Within revTPSS, EuPbTi2O6 (P4/mmm, #123) is found to have a net spin moment of 0.68 Bohr magnetons per atom.

vacancy-ordered double perovskite Cs2HfCl6 was studied in DFT (PBE) (remark: doubtful), where its hole effective mass (harmonic mean over directions) equals 2.452 m_0.

Ca2ZrTiO6 (P4mm) was studied in MS2, where its CBM effective mass equals 0.79 m_0.

Within MACE-MPA-0 (machine-learned potential), Sr2HfNbO6 (P4/m, #83) is found to have an atomic volume of 13.8 Å³/atom.

Within DFT (PBE), NiSi3P4 (I-42m) (at 2 GPa) is found to have a cell length a of 5.174 Å, a lattice parameter c of 10.37 Å, a calculated density of 3.192 g cm⁻³, a ⟨dNN⟩ of 2.200 Å, a shortest Ni nearest-neighbour distance of 2.156 Å and a longest Ni bond length in the first coordination shell of 2.156 Å. In experiments on NiSi3P4 (I-42m) at ambient pressure, a = 5.16, c = 10.35 Å (diffraction).

PdPtP (P-62m, #189) was studied in PET-OMat-S (machine-learned potential), where its single-crystal elastic constant C11 equals 178.5 GPa, its single-crystal elastic constant C12 equals 192.2 GPa, its single-crystal elastic constant C13 equals 123.6 GPa, its single-crystal elastic constant C33 equals 168.2 GPa and its single-crystal elastic constant C44 equals 11.81 GPa.

Within DFT (LDA), 1T-HfSe2 (P-3m1, #164) is found to have a single-crystal elastic constant C44 of 21.15 GPa.

Within HSE06@PBE, BeZn3O4 (P3m1, #156) is found to have a calculated band gap of 3.15 eV.

Zn7SSe6 (Imm2, #44) was studied in PBE+D3(BJ), where its formation energy per atom equals -0.62 eV per atom.

IrAl (Pm-3m, #221) (lattice fixed to that of NiAl) was studied in DFT (LDA), where its ⟨dNN⟩ equals 2.457 Å and its average distance from the Ir site to its 8 nearest neighbors equals 2.457 Å.

Within PBE+D3(BJ), ordered Hf0.5Zr0.5SSe (P-3m1, #164) (uniaxial strain ∥ [1-100]: +2%) is found to have an avg. transverse strain εT of -0.347 %.

Within MACE-MPA-0 (machine-learned potential), cubic perovskite SrTiO3 (P = 4.5 GPa) is found to have an arithmetic mean of the Voigt and Reuss shear moduli of 115.0 GPa, a Young's modulus E in the Hill approximation of 287.3 GPa, a single-crystal elastic constant C11 of 347.9 GPa, a single-crystal elastic constant C12 of 112.9 GPa, a single-crystal elastic constant C44 of 113.3 GPa and a Hill-averaged Poisson ratio of 0.250. In the lab, SrTiO3 (Pm-3m) at ambient pressure shows a shear modulus of 116.8 GPa, a Young's modulus of 285 GPa and a Poisson's ratio of 0.232 (bulk). In the lab, SrTiO3 (cubic perovskite, Pm-3m) at ambient pressure shows a C12 of 103 GPa and a C44 of 125 GPa (resonant ultrasound spectroscopy). In the lab, SrTiO3 (cubic, Pm-3m) at ambient pressure shows a C11 of 316 GPa (single crystal, 298 K, adiabatic).